Simulation summary

* AuZrP₂ (P4/nmm, No. 129): DFT-PBEsol (remark: without LO-TO splitting) top zone-centre optical mode 328 1/cm
* In₃Ga₄P₃Sb₄ (R3m, No. 160): BEEF-vdW enthalpy of formation -0.1 eV atom⁻¹
* Ga₃AlN₄ (P3m1, No. 156): DFT-PBEsol atomic volume 11 Å³/atom
* RbLaS₂ (R-3m, No. 166), on the lattice of RbLaSe2: rMGGAC electron band mass 0.79 mₑ
* CsCrTe₂ (R3m, No. 160), at 1.5 GPa: DFT (LDA) magnetization M 0.8 μB per atom
* C₆H₁₄Se₅ (C2, No. 5), at 3 GPa: HSE06+D3 electron band mass 0.84 mₑ
* YbHOSe (P2₁/m, No. 11): DFT-PBEsol (remark: doubtful) direction-averaged hole mass mh (harmonic mean) 0.727 mₑ
* Hf4Si2CP (P-3m1): DFT-PBEsol bulk modulus B0 157 GPa
* Au8In2SnPbSb4 (Cmmm), +1.5% shear strain between [100] and [010]: DFT-PBEsol D(E) averaged from about 0.4 eV below to about 0.4 eV above EF 0.432 states/eV per atom, E(ε) − E(0) -0.025 meV atom⁻¹, shear stress -0.023 GPa
* Sr4As2ClBr (P2/m), P2/m order with 46% unlike pairs: DFT-PBEsol atomic volume 31 Å³/atom
* In₃Ga₅Se₅S₃ (P3m1, No. 156): r2SCAN+D3(BJ) a 3.791 Å, c-axis length 32.31 Å, density ρ 4.890 g cm⁻³, nearest-neighbor distance averaged over all atoms 2.476 Å, distance from indium to the closest atom in its first coordination shell 2.503 Å, longest In bond length in the first coordination shell 2.786 Å
* CrAu₂Ni (I-4m2, No. 119): OFR2 magnetization M 0.0 μB per atom
* Ta₃Ru₄Cu (Pmmm, No. 47): DFT-r2SCAN calculated bandgap 0.0 eV
* CaCuAsF (P4/nmm, No. 129), +1% uniaxial strain along [100]: MS1 calculated bandgap 0.0 eV
* V₃WC₄ (P4/mmm, No. 123): MACE-MPA-0 (machine-learned potential) G_Hill 166.6 GPa, Hill-averaged Young's modulus 430.1 GPa, second-order elastic constant C11 574.3 GPa, second-order elastic constant C12 299.6 GPa, second-order elastic constant C13 169.6 GPa, second-order elastic constant C33 662.8 GPa
* Ca₂LiZn₃Al₄ (P-4m2, No. 115): DFT-r2SCAN density ρ 3.316 g cm⁻³, nearest-neighbor distance averaged over all atoms 2.685 Å, a 4.147 Å, c-axis length 11.39 Å, average distance from the Zn site to the atoms in its nearest-neighbour shell 2.595 Å
* C₈H₁₄O₄ (P1, No. 1), at 1.5 GPa: rVV10 (remark: doubtful) electron band mass 6.05 mₑ
* B2 TiRu, +0.75% uniaxial strain along [111]: DFT-PBEsol atomic volume 14 Å³/atom [experimental value: unstrained TiRu (Pm-3m): volume = 14.47 Å³/atom (diffraction)]
* CrGaB₂O₆ (R-3, No. 148): WC enthalpy of formation -2.2 eV atom⁻¹
* Cs3RbIr2Cl2Br10 (Pmm2), at 2 GPa: DFT-r2SCAN a 7.178 Å, b 7.198 Å, c-axis length 10.35 Å, density ρ 5.400 g cm⁻³, nearest-neighbor distance averaged over all atoms 2.698 Å, distance from cesium to the closest atom in its first coordination shell 3.592 Å
* MgHg₃TeSe₃ (Cm, No. 8): vdW-DF-cx (remark: doubtful: it includes the strain energy of another functional's geometry) enthalpy of formation -0.4 eV atom⁻¹
* UIr₂Si₂ (I4/mmm, No. 139): DFT-PBEsol vt (polycrystal) 2.866 km/s, elastic Debye temperature θD 377.2 K
* Sc₂Mg₃Ge (Pm, No. 6): rev-vdW-DF2 calculated bandgap 0.0 eV
* GaAl₆NSb₆ (Cm, No. 8): DFT-r2SCAN atomic volume 26 Å³/atom